Calculated properties

## TiMo4Cr3N8 (P3m1), at 4 GPa
optB86b-vdW results
density of states within about 0.4 eV of the Fermi level: 0.560 states/eV per atom

## tetragonal Co1 Ga12 Tb2 (P4/nbm)
PBE results
formation energy: -0.35 eV/atom

## NaLiCu2O2 (Immm)
HSEsol results
theoretical band gap: 2.50 eV

## Ba3P (P63/mcm), at 6 GPa
MACE-MPA-0 (machine-learned potential) results
remark: without LO-TO splitting
highest zone-center phonon: 266 cm-1

## AlGaAs$_2$ (#8), +2% (001) biaxial strain
PBEsol+D3(BJ) results
hole mass (harmonic mean over directions): 0.160 m_e

## InZn$_2$Sc$_3$O$_8$ (#8), +1% (010) biaxial strain
MACE-MPA-0 (machine-learned potential) results
volume: 13.0 Å³/atom

## O3-CoNaO$_2$
r2SCAN results
theoretical band gap: 1.77 eV

## SnNiZr (#189)
PBE results
theoretical band gap: 0.00 eV
measured: SnNiZr (half-Heusler, F-43m): band gap 0.5 eV (single crystal, angle-resolved photoemission spectroscopy)

## TiO$_2$ (#137)
r²SCAN+rVV10 results
volume: 9.7 Å³/atom
measured: TiO2 (P42/mnm): volume 10.41 Å³/atom (diffraction)

## In$_2$CuLiSe$_4$ (#82)
PBEsol results
theoretical smallest direct gap: 0.460 eV
measured: In2CuLiSe4 (alloy, I-42d): band gap 1.5 eV

## rutile SnO2 (P42/mnm), +0.75% uniaxial strain along [001]
PBE results
energy relative to the unstrained cell: 0.585 meV/atom
uniaxial stress, positive in tension: 2.060 GPa

## GeSi$_5$ (#44)
GFN1-xTB (tight binding) results
volume: 22.4 Å³/atom

## BiGaZr$_2$ (#38), under +4.5% shear between [001] and [010]
PBEsol results
mean distance to the nearest neighbour: 2.748 Å
shortest distance from Ga to its first shell of neighbours: 2.640 Å
longest distance from Ga to its first shell of neighbours: 2.863 Å

## ε-ZrH$_2$, pressure: 12 GPa
PW91 results
volume: 8.5 Å³/atom
measured: ZrH2 (I4/mmm) at ambient pressure: volume 9.13 Å³/atom (diffraction)

## SrAs2O6 (P-31m), on the lattice of CaAs2O6
r2SCAN results
electron effective mass: 0.48 m_e

## Al$_3$PAs$_2$ (#44), -1.5% axial strain in the [010] direction
PBEsol results
lowest optical phonon at the zone centre (negative if imaginary): 90.58 cm⁻¹
mean electronic relative permittivity: 9.106
long-wavelength refractive index (mean over directions): 3.018

## AlVAs2I2 (Cm), -3% uniaxial strain along [010]
PBE+D3(BJ) results
density of states within about 0.2 eV of the Fermi level: 0.378 states/eV per atom
spin polarisation near the Fermi level: 13.11 %
largest spin moment on one atom: 0.713 μB
energy relative to the unstrained cell: 6.344 meV/atom
uniaxial stress, positive in tension: -2.499 GPa

## PbSb (#187), cell parameters taken from PbBi
LDA results
theoretical band gap: 0.00 eV
measured: unstrained PbSb (phase not stated): band gap 0 eV (a metal, no gap)

## Bi$_2$MnCa (#129), -2% (110) biaxial strain
PBE results
density of states within about 0.2 eV of the Fermi level: 0.332 states/eV per atom
largest spin moment on one atom: 4.275 μB
measured: unstrained Bi2MnCa (P4/nmm): ordered moment 3.68 μB (single crystal, for Mn, 50 K, single-crystal neutron diffraction)

## SiSn (#45)
PBEsol results
density of states within about 0.2 eV of the Fermi level: 0.228 states/eV per atom

## TaW (Cmmm), +2.4% biaxial strain in the (001) plane
PBE results
remark: without LO-TO splitting
highest zone-center phonon: 182 cm-1

## tetragonal InTe (#140), -0.75% axial strain in the [110] direction
PBE results
mean transverse strain: 0.135 %

## GeBi3SbTe7 (P3m1)
vdW-DF2 results
hole mass (harmonic mean over directions): 0.086 m_e

## Al$_3$Ga$_2$N$_5$ (#160), under +4.5% shear between [11$\bar{2}$0] and [1$\bar{1}$00]
PBEsol results
mean distance to the nearest neighbour: 1.896 Å
shortest distance from Al to its first shell of neighbours: 1.887 Å
longest distance from Al to its first shell of neighbours: 1.925 Å